PbTiBr₆ [R3] by PBE+D3(BJ) -> volume per atom 31.7 Å^3/atom
YGaPb [P6̄2m] by SevenNet-0 (machine-learned potential) -> volume per atom 25.1 Å^3/atom
RuNiGe₂ [Pmc2₁] by DFT (PBEsol) -> volume per atom 13.8 Å^3/atom
MgSnSe₂ [P4/mmm] by revTPSS -> volume per atom 24.1 Å^3/atom
W₃Au₅ [Im3̄m] by EAM (force field) -> volume per atom 17.1 Å^3/atom
lithium hexafluoroplatinate(IV) [P4₂/mnm] by PET-MAD-S 1.6 (machine-learned potential) -> volume per atom 10.9 Å^3/atom; vs lab value: volume 10.93 Å³/atom (150 K, diffraction)
CdHgTeSe [Pm] by MACE-MPA-0 (machine-learned potential) -> volume per atom 33.7 Å^3/atom
GeO2 [P6422] by DFT (PBEsol) -> volume per atom 16.4 Å^3/atom; vs lab value: GeO2 (P42/mnm): volume 9.21 Å³/atom (diffraction)
B1 hafnium nitride by DFT (PBE) -> volume per atom 11.7 Å^3/atom; vs lab value: volume 11.53 Å³/atom (diffraction)
CdMgW₂O₈ [P2] by DFT-LDA -> volume per atom 11.4 Å^3/atom
Sn7Ge [P-43m] by PBE+D3(BJ) -> volume per atom 34.2 Å^3/atom
Co3NiCu2 [C2/m] by DFT-LDA -> volume per atom 10.3 Å^3/atom
Pb₂HfSnO₆ [P4mm] by MACE-MPA-0 (machine-learned potential) -> volume per atom 14.4 Å^3/atom
Pd₄Se₄Te₃S [P1] by DFT (PBE) -> volume per atom 22.5 Å^3/atom
MgNi₂O₄ [I4₁/a] by DFT (PBEsol) -> volume per atom 9.8 Å^3/atom
SnSi₂Ge₃ [I4̄m2] by DFT (PBEsol) -> volume per atom 23.6 Å^3/atom